With HSE06, we obtain for CdInPSe (R3m, No. 160) a computed E_gap of 1.33 eV. With r²SCAN, we obtain for BTaO4 (I41/amd) (remark: doubtful) a κ_L along the c axis at 300 K of 54.11 W/(m K). With GGA-PBEsol, we obtain for Cs2PoBr6 (Fm-3m) an E_f of -1.31 eV/atom. Calculations on Ba2Al3GaSe8 (barium aluminum gallium selenide) (Pm, No. 6) with r²SCAN yield an electron band mass of 0.55 m0. With GGA-PBEsol, we obtain for Ba4AsBr4Cl (Immm, No. 71) a bulk modulus B_0 of 23 GPa. Calculations on potassium hexafluorotantalate (Fm-3m, No. 225) with r²SCAN yield a lowest ω_opt(Γ) (< 0 if imaginary) of 15.73 cm^-1, a mean electronic dielectric constant ε_∞ of 1.684, a direction-averaged n(0) of 1.298 and a birefringence (n_e − n_o) of 0.000. With r²SCAN+rVV10, we obtain for SnSSe (P21/m, No. 11) a lattice parameter a of 6.133 Å, a unit-cell edge length b of 3.746 Å, a cell length c of 6.476 Å, a density of 5.129 g/cm3, a mean nearest-neighbor separation of 2.618 Å and a β (conventional cell) of 90.59 degrees. With r²SCAN, we obtain for LaPdIrGe2 (lanthanum palladium iridium germanide) (I-4m2, No. 119) (at the lattice parameters of LaCoIrGe2) a density of electronic states g(E) within roughly 0.2 eV on either side of the Fermi level of 0.683 states/eV per atom, a ħω_p (directional average) of 3.499 eV, an intraband plasma energy for polarisation parallel to the basal plane of 3.338 eV, a bare c-axis plasma frequency ω_p,c of 3.800 eV, a bulk resistivity × MFP, directional mean of 15.61 10⁻¹⁶ Ω m² and a resistivity–mean free path product in the basal plane of 14.83 10⁻¹⁶ Ω m². With MACE-MPA-0 (machine-learned potential), we obtain for Ta2V3C2N3 (P-6m2, No. 187) (remark: without LO-TO splitting) a highest Γ-point phonon frequency of 585 cm^-1. With MACE-MPA-0 (machine-learned potential), we obtain for RuPd5GeSi2 (Amm2, No. 38) a bulk modulus B_0 of 170 GPa. Calculations on the Ba-Sr-Ag compound Ba2SrAg (P4mm, No. 99) with HSE06 yield a bulk modulus B_0 of 13 GPa. Calculations on Ba3Zr2PbO9 (barium zirconium lead oxide) (P-3m1, No. 164) (-2.25% biaxial strain in (0001), no Poisson relaxation) with r²SCAN (remark: without LO-TO splitting) yield a highest Γ-point phonon frequency of 830 cm^-1. With LAK, we obtain for the Ti-Rh-Cu compound Ti4RhCu (P4/mmm, No. 123) (remark: doubtful: it includes the strain energy of another functional's geometry) an E_f of -0.34 eV/atom. With LDA, we obtain for hexagonal yttrium disilicide a mean atomic volume of 18.2 A^3/atom. Experiment gives YSi2 (P6/mmm) a volume of 17.53 Å³/atom (diffraction). Calculations on the Nb-Ir-Cu-Al compound NbIrCuAl (F-43m, No. 216) with PET-OMAD-S (machine-learned potential) yield a Hill-averaged shear modulus G_H of 25.41 GPa, a Hill Young's modulus E_H of 73.00 GPa, an elastic stiffness constant C11 of 202.9 GPa, an elastic stiffness constant C12 of 186.5 GPa, an elastic stiffness constant C44 of 51.69 GPa and a ν_VRH of 0.437. Calculations on Sc2Ru3Pt (R-3m) with r²SCAN yield a bulk modulus B_0 of 202 GPa.